Computed values

| Formula | Symmetry | Case | experiment | Functional | Remark | Result |
|---|---|---|---|---|---|---|
| Ti2TaRu3 | P4/mmm | neutral Ta-on-Ti antisite, 24-atom cell, from the pure elements | - | LDA | - | defect formation energy 1.0 eV |
| AlPb2TaO6 | Pmm2 | fluorine atom occupying an oxygen lattice site (site 4 of 5), 8.33% F | - | AM05 | doubtful | net spin moment of the cell 0.125 μB; largest spin moment on one atom 0.049 μB |
| RbLi2Au3 | P-3m1 | - | - | PET-MAD-S 1.6 (machine-learned potential) | - | bulk modulus 30 GPa |
| TaWN2 | Imm2 | (100) surface, 8.8 Å film | - | vdW-DF | doubtful: it includes the strain energy of another functional's geometry | surface energy 2.2 J/m² |
| zinc silicon nitride (ZnSiN2) | R3m | - | - | PBEsol | - | bulk modulus 185 GPa |
| hexagonal-diamond Ge | P63/mmc | neutral Ge vacancy, under +1.2% of biaxial strain in the (0001) plane, 36-atom cell | - | LDA | - | theoretical gap between filled and empty levels 0.166 eV |
| Cd4SO3 | Pm-3m | - | - | RPBE | - | energy of formation -0.7 eV per atom |
| Na6S2O8FCl | Fm-3m | Sr substituting for Na, 1 in 12 | - | PBEsol | doubtful | net spin moment of the cell 0.222 μB; largest spin moment on one atom 0.003 μB |
| Cs2YAgF6 (110) surface | Fm-3m | 10.0 Å film | - | r2SCAN+D3(BJ) | - | ionization potential 6.0 eV |
| CaPd2P2 | I4/mmm | neutral missing palladium atom, 25-atom cell, from the pure elements | - | vdW-DF-cx | doubtful: it includes the strain energy of another functional's geometry | defect formation energy 1.0 eV |
| ordered Ga0.25Al0.75N | P3m1 | neutral missing aluminum atom (site 2 of 3), 32-atom cell | Ga0.25Al0.75N (alloy, wurtzite, P63mc): band gap = 5.25 eV (film, 300 K, deep-UV photoluminescence) | HSE06 | - | theoretical widest gap near the Fermi level 1.407 eV; theoretical gap between filled and empty levels 0.999 eV; net spin moment of the cell 3 μB; largest spin moment on one atom 0.546 μB |
| Bi2InSb3Te9 | Cm | - | - | PET-OMAD-S+D3(BJ) (machine-learned potential) | - | volume 30 Å³ per atom |
| CoNiCu | P3m1 | neutral missing cobalt atom, 27-atom cell, from the pure elements | - | PET-OMat-S (machine-learned potential) | - | defect formation energy 1.4 eV |
| Pb | Fm-3m | (001) surface, 12.3 Å film | Pb (fcc, Fm-3m): mean surface energy = 0.61 J/m² (best value, extrapolated to 0 K) | PBEsol | - | surface energy 0.4 J/m² |
| BN | Fmm2 | sheet, 1 layer | BN (cubic, F-43m): electron affinity = -0.3 eV | HSE06@PBE | - | electron affinity 1.0 eV |
| MoO3 | P4/nmm | - | - | PBE | - | highest zone-centre vibration of the computed cell 959.2 cm⁻¹ |